formula  symmetry  case  theory  remark  result  observed
mercury(II) metavanadate  C2/m, No. 12  -  r2SCAN+rVV10  -  pressure coefficient of the mean refractive index 26.98 10⁻³ per GPa; highest photoelastic stress coefficient 30.37 per TPa; maximum M2 (longitudinal acoustic mode) 118.21 10⁻¹⁵ s³/kg; Brillouin figure (n⁷p²/ρv)_max 2210 10⁻⁹ m² s/kg  -
AlB2-type yttrium diboride  -  -  DFT (r2SCAN)  -  Allen-Dynes logarithmic average frequency ωln calculated with the r2SCAN functional 39.2 meV; clean-limit London penetration depth (r2SCAN) 45 nm; ξ_clean (r²SCAN) 738 nm; relative width of the superconducting gap distribution on the Fermi surface (r2SCAN functional) 76 %; λ⟨ω²⟩ (r2SCAN) 1009 meV²  -
LiGaSi2O6 clinopyroxene  C2/c, No. 15  -  DFT (r2SCAN)  -  cell volume per atom 10 Å³/atom  volume 10.12 Å³/atom (303 K, diffraction)
LaRu2Si2  I4/mmm, No. 139  -  a learned potential, Reuss's bound at 300 K, on a structure that the potential relaxed and DFT didn't  -  Reuss bulk modulus at 300 K from a machine-learning interatomic potential 128.5 GPa  -
Pb2ZnO2I2  C2/m, No. 12  -  r2SCAN+rVV10  without LO-TO splitting  highest-frequency Γ mode without LO–TO splitting 543 cm⁻¹  -
aluminum orthovanadate  F-43m, No. 216  -  PBE0  -  magnetic moment 0.0 Bohr magnetons per atom  -
Ti2Ga2C  P6_3/mmc, No. 194  wavelength: 532, thickness: 10  PBEsol, for the best-conducting or the mean polarisation  -  ħω_p of the lowest plasmon (most conductive polarisation or polarisation average) 15.41 eV  -
Ca4Au5Ge3  Cm, No. 8  -  r2SCAN with spin-orbit coupling  -  mean spin-splitting energy ⟨ΔE⟩ at EF (r²SCAN) 90 meV  -